Calculated properties

optPBE-vdW run on PtTa2Te2Se4 [C2/m] (remark: doubtful: it includes the strain energy of another functional's geometry) finished: energy of formation = -0.54 eV per atom
DFT-LDA run on tungstenite (WS2) [P63/mmc], two-dimensional (2D) nanosheet, 3-layer slab finished: calculated band gap = 1.25 eV [measured: WS2 (monolayer, P63/mmc): optical gap 2.01 eV (monolayer, 295 K, photoluminescence)]
vdW-DF2 run on Ga5Al3P5As3 [Pm], S substituting for P (site 5 of 5), 1 in 10 finished: substitution energy = -0.02 eV
rev-vdW-DF2 run on GeBiGaTe4 [R3m], sheet, 2 layers (remark: doubtful) finished: work function = 4.87 eV
GGA-PBEsol run on Rb2Tl3AgO2S [Pmm2] finished: volume = 28.7 Å³ per atom
r²SCAN run on Bi2Si3O9 [P63/m], substitutional Ti impurity at the Bi site (TiBi), 1 out of 4 finished: net spin moment of the cell = 0.999 μB, largest spin moment on one atom = 0.839 μB
r²SCAN run on Cd3SnSe4 [P4/mmm], neutral Sn-on-Cd antisite (SnCd) (site 2 of 2), periodic cell with 32 atoms finished: density of states within about 0.4 eV of the Fermi level = 0.150 states/eV per atom
optPBE-vdW run on Hf4SnC2Se [P-6m2], (11-20) surface, 5.0 Å film finished: density of states within about 0.2 eV of the Fermi level = 0.659 states/eV per atom
r²SCAN run on Y4AuCu2Zn [R-3m] finished: lattice constant a = 4.972 Å, lattice constant c = 24.51 Å, density = 7.072 g/cm³, mean distance to the nearest neighbour = 2.997 Å, shortest distance between two atoms = 2.946 Å
mBEEF run on Mg2PdAl(0001) surface [P63/mmc], 17.2 Å thick finished: calculated band gap = 0.00 eV
GGA-PBEsol run on ordered Rb0.6Li0.4I [Immm] finished: energy of formation = -1.53 eV per atom
r²SCAN+rVV10 run on ScPt2Si2 [P4/nmm], substitutional Sb impurity at the Si site (SbSi) (4-fold site), 1 out of 16 finished: density of states within about 0.4 eV of the Fermi level = 0.400 states/eV per atom
r²SCAN run on InP(001) surface [P42/mnm], 10.4 Å thick finished: surface energy = 0.70 J/m² [measured: InP (F-43m): surface energy 0.86 J/m² ((110) face, fracture surface energy)]
HSE run on Cs2AgNbS4(010) surface [Fddd], 17.6 Å thick finished: mean distance to the nearest neighbour = 2.618 Å, distance between the film's outermost nuclei = 16.66 Å, shortest distance between two atoms = 2.264 Å
HSE run on MgLaZnIn2 [I-4m2], Ag substituting for In, 1 in 10 finished: density of states within about 0.4 eV of the Fermi level = 0.344 states/eV per atom
r²SCAN run on Ag3BiSe4 [I-42m], substitutional Na impurity at the Ag site (NaAg) (site 1 of 2), 1 out of 12 finished: substitution energy = -1.57 eV